{"formula": "wurtsalt ZnZrN2", "case": "at 2.5 GPa", "xc": "TASK", "computed band gap E_g [eV]": 2.89}
{"formula": "Cd3Zn2S4Se", "sg": "R3m", "case": "uniaxial strain ε = -1% along [11-20]", "xc": "HSE06 hybrid DFT", "computed band gap E_g [eV]": 1.69}
{"formula": "SrAl2O4", "sg": "C2", "case": "under biaxial strain of -1.5% in the (010) plane", "lab value": "unstrained SrAl2O4 (P21): optical gap = 6.5 eV (onset of fundamental absorption in VUV spectra)", "xc": "DD-r²SCANH", "computed band gap E_g [eV]": 8.06}
{"formula": "MgZnGe2O6", "sg": "R3", "xc": "DFT (PBEsol)", "computed band gap E_g [eV]": 2.94}